DFT results

| formula | symmetry | system | experiment | theory | remark | result |
|---|---|---|---|---|---|---|
| scheelite-type LuVO4 | I41/a | (001) surface, 5.5 Å film | bulk LuVO4 (I41/amd): band gap = 3.79 eV (normal-incidence reflectance maximum) | vdW-DF2 | - | theoretical smallest direct gap 2.968 eV |
| HfSiSn$_2$O$_8$ | Immm | - | - | r2SCAN | doubtful: it includes the strain energy of another functional's geometry | energy of mixing from HfSnO4 and SiSnO4 in the Cmmm structure 40.27 meV/atom |
| Cs$_2$SnBr$_2$I$_4$ | Imm2 | (110) slab, film 20.6 angstroms in thickness | - | PBE | - | ionization energy 5.78 eV |
| MgFe$_2$O$_3$ | I4/mmm | (001) slab, film 19.3 angstroms in thickness | - | PBE | - | density of states within about 0.2 eV of the Fermi level 0.479 states/eV per atom; spin polarisation near the Fermi level -87.92 %; largest spin moment on one atom 3.567 μB |
| PbSi$_5$Ge$_6$ | P3m1 | - | - | PBE | - | density of states within about 0.4 eV of the Fermi level 0.113 states/eV per atom |
| ScAlO$_3$ perovskite | Pnma | (001) slab, film 4.9 angstroms in thickness | - | PBEsol | - | electron affinity 2.82 eV |
| ordered Hf$_{0.5}$Zr$_{0.5}$N | I4$_1$/amd | (001) slab, film 9.0 angstroms in thickness | - | vdW-DF-cx | - | density of states within about 0.2 eV of the Fermi level 0.356 states/eV per atom |
| W3Ni | Pm-3m | - | - | EAM (force field) | - | volume 15.9 Å³ per atom |
| SrCdSi$_3$ | I4mm | - | - | PBE | - | formation energy -0.08 eV per atom |
| TiSnS$_2$Se$_2$ | P3m1 | point defect Cu$_{\mathrm{i}}^{0}$, 24-site supercell | - | LDA | doubtful | net spin moment of the cell 0.335 μB; largest spin moment on one atom 0.081 μB |
| ordered Sc$_{0.75}$Al$_{0.25}$N | P2$_1$/m | - | - | PBEsol | - | lattice constant a 5.368 Å; lattice constant b 3.096 Å; lattice constant c 10.25 Å; density 4.306 g/cm³; mean distance to the nearest neighbour 2.160 Å; β of the conventional cell 99.61 ° |
| ordered Zn$_3$Ga$_{0.5}$Al$_{1.5}$O$_6$ | Cm | - | - | MACE-MPA-0 (machine-learned potential) | - | formation energy -2.09 eV per atom |